Computed values

1. halite (table salt): rVV10 shear modulus (isotropic average) 16.6 GPa, orientation-averaged Young's modulus 41.7 GPa, Poisson's ratio (polycrystalline average) 0.260, elastic stiffness c11 62.1 GPa, elastic stiffness c12 12.4 GPa, elastic stiffness c13 12.4 GPa [experiment: shear modulus 14.69 GPa (rock salt, 295 K, Hill average of measured single-crystal constants, ultrasonic pulse), Young's modulus 40.1 GPa, Poisson's ratio 0.252 (halite), C11 48.5 GPa (rocksalt), C12 12.4 GPa (single crystal, 298 K, adiabatic)]
2. CsErZnSe3 [Cmcm, no. 63]: MS2 V/N 29.7 Å^3/atom [experiment: volume 29.45 Å³/atom (153 K, diffraction)]
3. CrCl3 [C2/m]: rev-vdW-DF2 magnetization M 0.75 μ_B/atom [experiment: CrCl3 (rhombohedral low-temperature phase, R-3): saturation moment per atom 0.75 μB (in a saturating field, 2 K, magnetization)]
4. β-cobalt aluminide: revPBE+D3 elastic stiffness c33 346 GPa, elastic stiffness c44 169 GPa, elastic stiffness c66 169 GPa
5. SmPO4 [P21/c]: r²SCAN length of lattice vector a 6.350 Å, length of lattice vector b 6.899 Å, lattice parameter c 8.049 Å, angle between the a and c axes 126.07 degrees [experiment: b = 6.888 Å (diffraction, on the paper's own axes)]
6. STGS [P321, no. 150]: BLYP (remark: of the electrons alone, at long wavelengths) index of refraction (n) 1.84, birefringence magnitude 0.0685
7. Ba3Bi2TeO9 [P-3c1, no. 165]: SCAN V/N 16.4 Å^3/atom [experiment: volume 16.41 Å³/atom (diffraction)]
8. CsYHgSe3 [Cmcm, no. 63]: r2SCAN+rVV10 formation energy -1.47 eV per atom
9. K4Nb2S11 [Pca21, no. 29]: r2SCAN+rVV10 length of lattice vector a 13.093 Å, length of lattice vector b 7.417 Å, lattice parameter c 17.830 Å [experiment: a = 13.107, b = 7.471, c = 17.966 Å (293 K, diffraction, on the paper's own axes)]
10. L12 FePd3 [Pm-3m]: rev-vdW-DF2 V/N 14.4 Å^3/atom
11. KGaSnSe4 [I222, no. 23]: SCAN V/N 31.4 Å^3/atom
12. zabuyelite (lithium carbonate) [C2/c, no. 15]: r2SCANh (remark: of the electrons alone, at long wavelengths) index of refraction (n) 1.52, birefringence magnitude 0.135 [experiment: refractive index 1.43 (monoclinic, at 589 nm, lower of two listed values)]